Computed values

When Mn2SnF6 (P-31m) is calculated with PET-OMat-S (machine-learned potential), the atomic volume is 15.7 A^3/atom.
We ran r2SCAN on rhombohedral CuK2Rb3AsP (No. 160) and found that its atomic volume is 31.8 A^3/atom.
When orthorhombic AgSrBa2 (No. 62) is calculated with MACE-MPA-0 (machine-learned potential), the atomic volume is 47.0 A^3/atom.
We ran MACE-MPA-0 (machine-learned potential) on c-TiS2 and found that its atomic volume is 20.1 A^3/atom. Measurements on TiS2 (C2/m) find a volume of 39.12 Å³/atom (diffraction).
We ran MACE-MPA-0 (machine-learned potential) on orthorhombic Ni6Pd5Mn (No. 25) and found that its atomic volume is 13.2 A^3/atom.
When monoclinic CaRb2Br4 (No. 12) is calculated with PET-MAD-S 1.6 (machine-learned potential), the atomic volume is 35.5 A^3/atom.
When PtPdCu2 (Fm-3m) is calculated with PBEsol, the atomic volume is 13.1 A^3/atom.
When NaO2Br (P21/c) is calculated with PBEsol, the atomic volume is 16.7 A^3/atom.
We ran MACE-MPA-0 (machine-learned potential) on monoclinic Ni4RuCo3Si4 (No. 6) and found that its atomic volume is 11.2 A^3/atom.
We ran r2SCAN on monoclinic Ga3PAs2 (No. 12) and found that its atomic volume is 18.2 A^3/atom.
When triclinic PtTiS2Te2 (No. 1) is calculated with r²SCAN+rVV10, the atomic volume is 22.8 A^3/atom.
We ran MACE-MPA-0 (machine-learned potential) on tetragonal TaYO4 (No. 109) and found that its atomic volume is 13.6 A^3/atom. Experiment gives TaYO4 (P2/c) a volume of 12.21 Å³/atom (diffraction).